Calculated properties

Formula, Symmetry, System, Method, Remark, Result, experiment
ordered Hf₀.₅Ti₀.₅S₀.₅Se₁.₅, P3m1, "substitutional As impurity at the Se site (As_Se) (site 6 of 6), sublattice concentration 1/18", r2SCAN+D3(BJ)+SOC, -, D(E) averaged from about 0.4 eV below to about 0.4 eV above E_F 0.295 states/eV per atom, -
F1 Pb3 Sr5, Fmmm, "substitutional In impurity at the Pb site (In_Pb) (9-fold site), sublattice concentration 1/12", HSE06, -, D(E) averaged from about 0.4 eV below to about 0.4 eV above E_F 0.469 states/eV per atom, -
F8 Sr1 Y2, C2, -, SevenNet-0 (machine-learned potential), -, bulk elastic modulus 83 GPa, -
Cd1 Ge1 K2 Se4, I4̄2m, -, HISS, -, calculated smallest valence-to-conduction band gap at the same k-point 3.322 eV, -
Al4 Ga3 Hf3 Tl2, F222, -, PBEsol, -, volume per atom 18.1 Å³ per atom, -
pyrite-type SiN₂, -, -, HSE06, -, lattice constant a 4.419 Å, a = 4.437 Å
O4 Pb3, Pbam, "substitutional Bi impurity at the Pb site (Bi_Pb) (site 1 of 2), sublattice concentration 1/12", SOGGA, "doubtful: the moment doesn't fit the electron count, so bands are partly filled on this k-mesh", calculated largest E_g near the Fermi energy 0.206 eV; calculated occupied-unoccupied gap 0.000 eV, O4 Pb3 (P42/mbc): band gap = 2.1 eV (n-type)
N3 O2 Zr8(110) slab, C2/m, 11.0 Å thin film, WC, doubtful: it includes the strain energy of another functional's geometry, surface energy per unit area 2.09 J/m2, -
Cs2 Te3, Cmc2₁, "substitutional Ba impurity at the Cs site (Ba_Cs) (8-fold site), with 12.5% barium", rev-vdW-DF2, -, calculated largest E_g near the Fermi energy 0.408 eV; calculated occupied-unoccupied gap 0.000 eV, -
Ba2GaSnAs, P21/m, "(010) surface, 6.9 Å film", PBEsol, -, work function Φ 3.52 eV, -
Hf3W3C4Si2, P3m1, -, MACE-MPA-0 (machine-learned potential), -, ΔH_f -0.44 eV per atom, -
ordered PtSe₁.₂Te₀.₈, P1̄, "substitutional As impurity at the Se site (As_Se) (site 2 of 3), sublattice concentration 1/12", rVV10, -, lattice constant a 3.954 Å; b 6.627 Å; lattice constant c 14.56 Å; average distance from the dopant site to its 3 nearest neighbors 2.567 Å; ΔV/V (per-atom volumes) -0.328 %, -
Hf1 Nb1 Ta1(112̄0) slab, P3m1, 7.0 Å thin film, PET-OMAD-S (machine-learned potential), -, surface energy per unit area 1.98 J/m2, -
Nb6 Zn7, R3̄m, -, HSE03, -, D(E) averaged from about 0.4 eV below to about 0.4 eV above E_F 0.506 states/eV per atom, -
WRu2Ni, P4/mmm, -, r2SCAN, -, lattice constant a 3.819 Å; lattice constant c 3.646 Å, -
Mg1 O1 Sc2 Zr1, P4/mmm, "neutral Sc vacancy (V_Sc), 40 atoms per supercell, pure elements as reference", SevenNet-0 (machine-learned potential), -, E_f 1.63 eV, -